Simulation summary

[HSE06] trigonal selenium, +1.6% biaxial strain in the (10-10) plane: calculated Eg (direct) = 0.970 eV [lab value: unstrained Se (P3221): smallest direct gap = 1.95 eV (at an unstated temperature)]
[PBEsol] indium gallium aluminum phosphide In4GaAlP6 in Cm: atomic volume = 23.6 A^3/atom
[PBEsol] strontium scandium bismuth oxide Sr2ScBiO6 in C2/c: calculated Eg (direct) = 1.997 eV
[PBE] Rh-Co-Ni compound Rh2Co4Ni in Imm2: maximum first-shell bond length around nickel = 2.780 Å
[mBJ] lithium zirconium tungsten oxide Li2ZrWO6 in R3 (remark: doubtful): effective mass of electrons = 1.56 m_e
[PBE] InBr3, sheet: electron affinity (EA) = 4.49 eV
[rev-vdW-DF2] boron arsenide (BAs) in P-6m2: C33 = 24.00 GPa, C44 = 5.72 GPa
[MACE-MPA-0 (machine-learned potential)] titania (anatase), +2.4% biaxial strain in the (001) plane: strain-induced change in total energy = 11.03 meV per atom, mean in-plane normal stress in the tension-positive convention = 6.269 GPa
[LDA] cubic strontium fluoride: atomic volume = 15.1 A^3/atom [lab value: volume = 16.26 Å³/atom (diffraction)]
[PBE] cadmium pyrophosphate (Cd2P2O7) in C2/m, at 3 GPa: effective mass of electrons = 0.41 m_e
[r²SCAN0] aluminum gallium arsenide AlGaAs2 in P1: calculated bandgap = 2.68 eV
[PBEsol] AlTa3C2 MAX phase: atomic volume = 13.0 A^3/atom [lab value: volume = 13.18 Å³/atom (293 K, diffraction)]